Calculated properties

ThFe$_2$ (space group Fd-3m), at 3 GPa by r²SCAN => cell parameter a 7.405 Å, crystal density 11.25 g/cm³, mean nearest-neighbour distance 2.769 Å, min. Fe–1NN distance 2.618 Å, maximum distance from Fe to its first-shell neighbors 2.618 Å, volumetric change -2.966 %
Pb2SeTe (space group R3m) by AM05 (remark: without LO-TO splitting) => maximum zone-center phonon frequency (no LO-TO splitting) 148 cm⁻¹
CdHgZnS3 (space group Imm2), +6.75% shear strain between [001] and [100] by HSE06@PBE => calculated minimum vertical band gap 1.678 eV
Sn$_2$NS (space group P4/mmm) by PET-MAD-S 1.6 (machine-learned potential) => C$_{44}$ 27.98 GPa, ν$_H$ 0.279, polycrystalline longitudinal sound velocity 4.487 km/s, transverse sound velocity v$_t$ of the polycrystalline aggregate 2.483 km/s, Debye temperature from elastic constants 308.1 K
rock-salt PbTe by revTPSS => cell volume per atom 34.4 Å³ per atom [lab value: volume 33.36 Å³/atom (120 K, diffraction)]
Zn$_2$SeTe (space group P3m1) by GGA-PBEsol => cell parameter a 4.135 Å, lattice parameter c 6.796 Å, crystal density 5.566 g/cm³, mean nearest-neighbour distance 2.492 Å
Pb$_2$ZrTiO$_6$ (space group Pmm2), +1% biaxial strain in the (010) plane by GGA-PBEsol => strain energy 1.349 meV atom⁻¹, mean in-plane normal stress in the tension-positive convention 1.837 GPa
Mn2FePdNi12 (space group Pmmm) by DFT-LDA (remark: doubtful: it includes the strain energy of another functional's geometry) => E$_f$ 0.01 eV atom⁻¹
PdNiSi (space group P3m1), +0.5% uniaxial strain along [1-100] by GGA-PBEsol => cell volume per atom 12.6 Å³ per atom
VZrC$_2$ (space group P4/mmm) by GGA-PBE => (ρλ)_avg over directions 10.57 10⁻¹⁶ Ω m², in-plane ρλ product 12.84 10⁻¹⁶ Ω m², ρλ figure of merit for c-axis transport 7.818 10⁻¹⁶ Ω m², ν$_H$ 0.214, polycrystalline longitudinal sound velocity 8.702 km/s, transverse sound velocity v$_t$ of the polycrystalline aggregate 5.250 km/s
GaAlAsSb (space group R3m) by GGA-PBEsol => E$_f$ -0.23 eV atom⁻¹
Li8HfO6 (space group R-3), on the lattice of Li8CeO6 by HSE => calculated energy band gap 6.64 eV